Simulation summary

ordered Rb$_2$PdAs$_{0.5}$P$_{1.5}$ in No. 6 by HSE (remark: doubtful: it includes the strain energy of another functional's geometry) → mixing energy relative to Rb$_2$PdP$_2$ and Rb$_2$PdAs$_2$ in the Cmcm structure 3.544 meV/atom
Ta$_2$NbAu$_6$ in No. 166 by HSE → average volume per atom 17.1 Å3/atom
Ni2PtFe in P4/mmm by r²SCAN → net magnetic moment μ 1.33 Bohr magnetons per atom
ordered RbNaSe$_{0.5}$Te$_{0.5}$ in No. 99 by r²SCAN → lowest optical-branch frequency at the BZ center (negative for an imaginary mode) 53.50 1/cm, one-third of the trace of the high-frequency dielectric tensor 3.710, orientationally averaged refractive index in the long-wavelength limit 1.926, linear birefringence (e-ray index minus o-ray index) -0.012
K4H3F in I4/mmm, at 6 GPa by HSE → calculated bandgap 4.81 eV
SrGaAlS4 in P4/nbm by PET-OMat-S (machine-learned potential) → C44 18.13 GPa, Hill-averaged Poisson ratio 0.251, v$_L$ (polycrystal) 4.452 km s⁻¹, transverse acoustic velocity v$_T$ in polycrystalline form 2.568 km s⁻¹, Debye temperature from elastic constants 293.1 K
Sc$_3$Ir$_2$Ag in No. 65 by MACE-MPA-0 (machine-learned potential) → lowest optical-branch frequency at the BZ center (negative for an imaginary mode) 53.27 1/cm
NiCuAs in No. 216 by HSE (remark: doubtful: it includes the strain energy of another functional's geometry) → ΔE$_f$ -0.10 eV/atom
Zr$_3$VO in No. 221 by BLYP → density of states within about 0.2 eV of the Fermi energy 0.947 states/eV per atom
CaPd$_2$Ga$_3$ in No. 191 by HSE → lowest optical-branch frequency at the BZ center (negative for an imaginary mode) 69.01 1/cm
La$_2$AsTe in No. 166, under biaxial strain of -0.5% in the (11-20) plane by GGA-PBEsol → density of states within about 0.2 eV of the Fermi energy 0.438 states/eV per atom, mean magnitude of the group velocity on the Fermi surface 5.469 10⁵ m/s, energy difference ΔE with respect to the unstrained lattice 0.571 meV/atom, mean in-plane stress (negative in compression) -0.613 GPa
Ca$_4$ZnO$_5$ in No. 79, [001], [110] shear strain component = +3.6% by HISS (remark: without LO-TO splitting) → highest-frequency Γ mode without LO–TO splitting 473 1/cm
tetragonal Cu$_2$CdGeSe$_4$, uniaxially strained by -0.8% along [100] by GGA-PBEsol → average volume per atom 22.6 Å3/atom
vacancy-ordered double perovskite Rb$_2$SnCl$_6$, uniaxially strained by +2% along [001] by GW (G0W0@HSE06) → calculated bandgap 5.62 eV [lab value: unstrained Rb2SnCl6 (Fm-3m): optical gap = 4.42 eV (powder, diffuse reflectance)]
AgIn$_3$Sb$_2$Te$_2$ in No. 115, under biaxial strain of +1% in the (001) plane by GGA-PBEsol → lowest optical-branch frequency at the BZ center (negative for an imaginary mode) 28.89 1/cm
Pd in No. 225, under biaxial strain of -1.5% in the (111) plane by GGA-PBEsol → room-temperature resistivity 7.2 μΩ cm [lab value: unstrained Pd (Fm-3m): resistivity = 10.8 μΩ cm (293 K)]